Computed values

We ran PBEsol on Mn6ZnSnN2 (P4/mmm, No. 123) (under uniaxial strain of +2% in the [100] direction) and found that its magnetic moment is 0.61 μB/atom. We ran LDA on C10H6Se2 (P-1) (at 0.5 GPa) and found that its electron effective mass is 1.39 m_e. When K2NiF4-type Ca2GeO4 (I4/mmm, No. 139) (ε_biax = +1.5% in the (100) plane, all other strains zero) is calculated with r2SCAN, the harmonic average of the effective mass of holes over crystal directions is 1.319 m_e, the 50th-percentile optical transition energy is 9.560 eV, the elastic strain energy is 5.469 meV/atom and the ⟨σ∥⟩ (tension positive) is 5.385 GPa. We ran PET-MAD-S 1.6 (machine-learned potential) on CaYAu2Ga4 (Amm2) and found that its enthalpy of formation is -0.69 eV atom⁻¹. When TiCoSi (Pnma, No. 62) (at 8 GPa) is calculated with MS2, the DOS near EF (about ±0.4 eV) is 0.687 states/eV per atom. We ran r2SCAN on defect chalcopyrite HgIn2Te4 (I-4) and found that its volume is 36.3 Å3/atom. In the lab, it shows a volume of 33.81 Å³/atom (diffraction). When K2Sn4SeS7 (P1, No. 1) (under biaxial strain of +3% in the (010) plane) is calculated with revPBE0, the theoretical band gap is 3.28 eV. When YCsO2 (P63/mmc, No. 194) is calculated with HSE06, the onset of the high-absorption region (α ≥ 10/μm) is 4.788 eV, the reflectance at 589 nm is 8.982 %, the index of refraction n for 589 nm light is 1.856, the extinction coefficient at 589 nm is 0.000, the index of refraction n for 193 nm light is 2.097 and the extinction coefficient at 193 nm is 0.431.